Formula	Space group	Case	measured	Theory	Calculated electronic band gap [eV]
Cd3HgTe4	P-43m	-	Cd0.75Hg0.25Te (alloy, F-43m): optical gap = 1.03 eV (film, electrodeposited, annealed at 300 C, optical absorption)	HSE06 hybrid DFT	0.99
Ag2ClBr	R-3m	(11-20) surface, 6.1 Å film	-	HSE06@PBE	2.15
InGaZnO4(11-20) surface	R3m	8.2 Å thick	bulk InGaZnO4 (R-3m): band gap = 3.27 eV (powder, optical gap)	r2SCAN meta-GGA	1.89
1T-SnSe2	-	2D sheet, 3 ML	bulk SnSe2 (P-3m1): band gap = 1.2 eV (300 K, optical absorption)	DFT-LDA	0.52
β-Nb2N	-	-	Nb2N (hexagonal, P63/mmc): band gap = 0 eV (a metal, no gap)	DFT (PBEsol)	0.00
α-quartz GeO2(0001) surface	P3_121	7.5 Å thick	bulk GeO2 (hexagonal, quartz type, P3121): band gap = 6.6 eV	DFT-LDA	2.92
TiSn3O8	P3m1	-	-	HSE06 hybrid DFT	4.16
InGaAl2O6	Cm	-	-	r2SCAN meta-GGA	2.85